Calculations on Cd2OTe in #122 (+1.5% isotropic strain within the (100) plane) with DFT-HSE06 yield a theoretical Eg^dir of 0.596 eV.
With vdW-DF2, we obtain for Al5As4Sb in #82 an elastic constant C13 of 36.13 GPa, an elastic constant C33 of 87.44 GPa, an elastic constant C44 of 46.07 GPa, a Poisson's ratio (Hill) of 0.221, a Vickers hardness HV from an empirical formula of 5.498 GPa and a polycrystalline longitudinal sound velocity of 5.370 km/s.
Calculations on InLiO2 in #194 with DFT-PBEsol yield a ΔEf of -1.7 eV per atom.
Calculations on MoIrCo6 in #123 with LDA (VWN) yield a DOS near EF (about ±0.2 eV) of 1.457 states/eV per atom, a spin polarization ratio near the Fermi energy of 14.76 % and a largest single-site spin moment (m_max) of 0.953 Bohr magnetons.
With BEEF-vdW, we obtain for Ba3Mn2FeO9 in #156 (+1.5% isotropic strain within the (0001) plane) a DOS near EF (about ±0.4 eV) of 0.480 states/eV per atom, a spin polarization ratio near the Fermi energy of 25.64 % and a largest single-site spin moment (m_max) of 3.284 Bohr magnetons.
Calculations on MnFe2Ni in #123 (+1.6% isotropic strain within the (001) plane) with DFT-HSE06 yield a DOS near EF (about ±0.2 eV) of 0.284 states/eV per atom, a spin polarization ratio near the Fermi energy of -25.95 % and a largest single-site spin moment (m_max) of 3.406 Bohr magnetons.
With r2SCAN+D3(BJ), we obtain for TaWMoS6 in #8 (+2% isotropic strain within the (001) plane) a mean atomic volume of 19 Å³ per atom.
Calculations on Mo5Cr in C2/m with MACE-MPA-0 (machine-learned potential) (remark: without LO-TO splitting) yield an ω_max(Γ) of 253 cm^-1.
Calculations on Hf2VSe4Te2 in #12 (external pressure of 6 GPa) with r2SCAN+D3(BJ) yield a net spin moment of 0.2 μB/atom.
Calculations on LiZr4TiGe4 in #83 with DFT-PBEsol yield a theoretical band-gap energy of 0.0 eV.
With DFT (LDA), we obtain for In2BiSe in R-3m (on the lattice of In2BiTe) a DOS near EF (about ±0.2 eV) of 0.433 states/eV per atom, an avg. Fermi velocity vF of 8.500 10⁵ m/s, a Voigt–Reuss–Hill shear modulus of 14.94 GPa, a Young's modulus (Voigt–Reuss–Hill average) of 39.69 GPa, an elastic constant C11 of 56.18 GPa and an elastic constant C12 of 29.02 GPa.
Calculations on NbCo6Ni5 in Cmmm with HISS (remark: doubtful: the cell isn't fully relaxed) yield a theoretical band-gap energy of 0.0 eV.
Calculations on AgZnTaO4 in #82 with r2SCAN50 yield a theoretical band-gap energy of 6.8 eV.
With WC, we obtain for CaGa2 in #166 a ΔEf of -0.3 eV per atom. In experiments on CaGa2 (P63/mmc), the formation enthalpy is -116 kJ/mol (give or take 0.05, at 298 K, by liquid-gallium solution calorimetry).
Calculations on SnCd3Se4 in #139 (-1% isotropic strain within the (001) plane) with DFT-r2SCAN yield a DOS near EF (about ±0.2 eV) of 0.136 states/eV per atom, a strain energy of 2.236 meV/atom and a mean in-plane normal stress in the tension-positive convention of -1.318 GPa.
Calculations on Mo6Al7 in #166 (uniaxial ε_[0001] = +2%, ε⊥ = 0) with DFT (LDA) yield a DOS near EF (about ±0.4 eV) of 0.596 states/eV per atom.